Calculated properties

Calculations on BaCaRu2O6 (P4/mmm, no. 123) with DFT (PBE) yield a formation energy of -1.7 eV per atom.
With DFT (PBEsol), we obtain for PdNiSi (F-43m, no. 216) a formation energy of -0.2 eV per atom.
Calculations on RhNiCuAl3 (Cmcm, no. 63) with SevenNet-0 (machine-learned potential) (remark: doubtful: it relaxed to a cell whose proportions differ from the given one's by over 8%) yield a formation energy of -0.6 eV per atom.
Calculations on orthorhombic perovskite KNbO3 (relaxed from orthorhombic Amm2) with MACE-MPA-0 (machine-learned potential) yield a formation energy of -2.6 eV per atom. Experiment gives it a formation enthalpy of -1336 kJ/mol, or -2.769 eV/atom (orthorhombic perovskite, powder, 298 K, oxide melt solution calorimetry with thermochemical cycle).
With DFT (PBE), we obtain for SrSi2 (R-3m) (remark: doubtful: it includes the strain energy of another functional's geometry) a formation energy of -0.3 eV per atom. When SrSi2 (I41/amd) is measured, the formation enthalpy is -120.9 kJ/mol (298 K, Knudsen effusion mass spectrometry and weight loss).
With DFT (LDA), we obtain for PbZnSe2 (P3m1, no. 156) (remark: doubtful: it includes the strain energy of another functional's geometry) a formation energy of -0.4 eV per atom.
With DFT (LDA), we obtain for antiperovskite MgCNi3 a formation energy of -0.1 eV per atom.
Calculations on Pt2SSe3 (P-3m1, no. 164) (P-3m1-ordered, unlike-pair fraction 12%) with DFT (r2SCAN) (remark: doubtful: it includes the strain energy of another functional's geometry) yield a formation energy of -0.4 eV per atom.
With DFT (PBE), we obtain for LaScIn6 (P4/mmm, no. 123) (remark: doubtful: it includes the strain energy of another functional's geometry) a formation energy of -0.4 eV per atom.
With DFT (LDA), we obtain for LaOBiSe2 (P4/nmm, no. 129) a formation energy of -1.8 eV per atom.
Calculations on InAlCO (P6_3mc, no. 186) with MACE-MPA-0 (machine-learned potential) yield a formation energy of -0.6 eV per atom.
Calculations on RuCuAl4 (P4/mmm, no. 123) with DFT (PBEsol) yield a formation energy of -0.3 eV per atom.
Calculations on WCrCN (I-4m2, no. 119) with PET-OMat-S (machine-learned potential) yield a formation energy of 0.0 eV per atom.
With PET-OMat-S (machine-learned potential), we obtain for ZrNb3Si4 (Pmm2, no. 25) a formation energy of -0.4 eV per atom.
Calculations on Cd3MgCu2O6 (P31m, no. 157) with r²SCAN+rVV10 yield a formation energy of -1.2 eV per atom.
Calculations on ZnN2H4Se (P2_1, no. 4) with DFT (PBEsol) yield a formation energy of -0.3 eV per atom.
With DFT (PBEsol), we obtain for ZrSnSe4 (I-4, no. 82) a formation energy of -0.6 eV per atom.
Calculations on Hf2RhGa (Pmmm) with DFT (LDA) (remark: doubtful: it includes the strain energy of another functional's geometry) yield a formation energy of -0.6 eV per atom.
With DFT (r2SCAN), we obtain for YCoGa5 (P4/mmm, no. 123) (remark: doubtful: it includes the strain energy of another functional's geometry) a formation energy of -0.5 eV per atom.
With PBE+D3(BJ), we obtain for CdSe (P3_221, no. 154) a formation energy of -0.5 eV per atom. As measured, CdSe (P63mc) has a formation enthalpy of -144.8 kJ/mol, or -0.7504 eV/atom.
Calculations on B2 NbRu (Pm-3m) with SevenNet-l3i5 (machine-learned potential) yield a formation energy of -0.2 eV per atom.
Calculations on AlMo (Cmmm, no. 65) with DFT (r2SCAN) yield a formation energy of -0.2 eV per atom.
With DFT (PBE), we obtain for MgZn2O3 (C222_1, no. 20) a formation energy of -1.8 eV per atom.
Calculations on tetragonal WSi2 (I4/mmm) with DFT (PBE) yield a formation energy of -0.3 eV per atom. Experimentally, it has a formation enthalpy of -92 kJ/mol, or -0.318 eV/atom (MoSi2-type, C11b, 298 K).